At the GGA-PBE level, SnBiAuPd3 (space group #156) shows a density of 12.32 g/cm³, a mean distance to the nearest neighbour of 2.810 Å, a lattice constant a of 4.666 Å and a mean distance from the Bi site to its 11 nearest neighbours of 3.026 Å. At the PW91 level, LuCsS2 (space group #194) (+3% (0001) biaxial strain) shows an energy relative to the unstrained cell of 13.99 meV/atom and a mean in-plane stress, positive in tension of 2.599 GPa. At the r²SCAN level, CsCl-type RuSi (space group Pm-3m) (at 4.5 GPa) shows a volume of 12 Å³/atom. According to r²SCAN+D3(BJ), In2SeS (space group C2/m) has a volume of 28 Å³/atom. According to SevenNet-0+D3(BJ) (machine-learned potential), Li3AlAs2Mo2O14 (space group P-1) (-1.2% uniaxial strain along [001]) has an energy relative to the unstrained cell of 0.522 meV/atom and a uniaxial stress, positive in tension of -1.235 GPa. At the GGA-PBEsol level, Au2CuSn (space group Pmm2) shows a volume of 17 Å³/atom. At the r²SCAN level, SiGe5N8 (space group #9) (biaxially strained by -2.4% in the (001) plane, cell otherwise fixed) (remark: doubtful) shows a hole mass (harmonic mean over directions) of 1.670 m_e. According to PBEsol+U, VRuO4 (space group #65) (+0.5% (001) biaxial strain) has a volume of 10 Å³/atom. According to GGA-PBE, ZnCu2Ni (space group #123) (+3% [001] uniaxial strain, lateral dimensions fixed) has a mean distance to the nearest neighbour of 2.547 Å, a shortest distance from Ni to its first shell of neighbours of 2.547 Å and a longest distance from Ni to its first shell of neighbours of 2.624 Å. According to DFT-LDA, TiBi2LaO6 (space group #146) (remark: doubtful: it includes the strain energy of another functional's geometry) has an energy of formation of -2.4 eV/atom. At the GGA-PBE level, a sheet of MoO3 (+1% uniaxial strain in its plane, at right angles to a shortest lattice vector, other dimensions held) shows an energy relative to the unstrained cell of 0.308 meV/atom and a uniaxial stress, positive in tension of 0.778 N/m. At the HSE06@PBE level, ZrHf2SiO8 (space group #8) (P = 7.5 GPa) shows a calculated band gap of 5.5 eV. At the GGA-PBEsol level, TiSi2GeO8 (space group #2) (P = 4 GPa) (remark: doubtful) shows a mean electron mass of 1.99 m_e. According to GGA-PBEsol, Al2AsSb (space group #156) (at the lattice parameters of Ga2AsSb) has a lowest optical phonon at the zone centre (negative if imaginary) of 49.74 cm⁻¹. At the LAK level, Pb3Si3N8 (space group R-3m) (remark: doubtful: the gap is so narrow that the bands may be inverted) shows a mean electron mass of 0.13 m_e. According to GGA-PBE, ZnCoO2 (space group #156) (ordering with P3m1 symmetry, 50% of pairs unlike) (remark: doubtful: it includes the strain energy of another functional's geometry) has an energy relative to the P3m1 order with 33% unlike pairs of 4.821 meV/atom. According to AM05, InScO2Se (space group #10) (P = 20 GPa) has a volume of 14 Å³/atom. At the rSCAN level, BiNaO3 (space group #161) (remark: doubtful: it includes the strain energy of another functional's geometry) shows an energy of formation of -1.3 eV/atom. At the GGA-PBEsol level, Rb3CuO2 (space group P21/c) shows a lattice constant a of 6.678 Å, a lattice constant b of 9.610 Å, a lattice constant c of 9.347 Å, a density of 4.201 g/cm³, a mean distance to the nearest neighbour of 2.291 Å and a β of the conventional cell of 111.9 °. Experiment gives it a = 9.319, b = 9.658, c = 6.759 Å (X-ray diffraction, on the paper's own axes). At the GGA-PBE level, RbCd2AsS (space group I-4m2) (remark: doubtful: the cell is unstable against strain in DFT) shows an elastic constant C11 of 49.82 GPa, an elastic constant C12 of 19.37 GPa, an elastic constant C13 of 16.62 GPa, an elastic constant C33 of 71.07 GPa and an elastic constant C44 of -7.93 GPa. At the DFT-LDA level, BiTe (space group #225) (remark: without LO-TO splitting) shows a top optical phonon of 101 cm-1. As measured, BiTe (P-3m1) has a highest zone-centre phonon of 128 cm⁻¹ (film, Raman at room temperature). According to GGA-PBE, HgMg3S4 (space group P3m1) has a density of 3.475 g/cm³, a mean distance to the nearest neighbour of 2.483 Å, a lattice constant a of 4.100 Å, a lattice constant c of 13.19 Å and a mean distance from the Mg site to its 4 nearest neighbours of 2.477 Å. According to DFT-LDA, Hg2TeS (space group R-3m) has an elastic constant C44 of 33.96 GPa, a transverse speed of sound in a polycrystal of 1.570 km/s and an elastic Debye temperature of 185.2 K. At the GFN1-xTB (tight binding) level, W4SSe7 (space group #156) (-2% axial strain in the [11-20] direction) shows an energy relative to the unstrained cell of 4.454 meV/atom and a uniaxial stress, positive in tension of -3.962 GPa.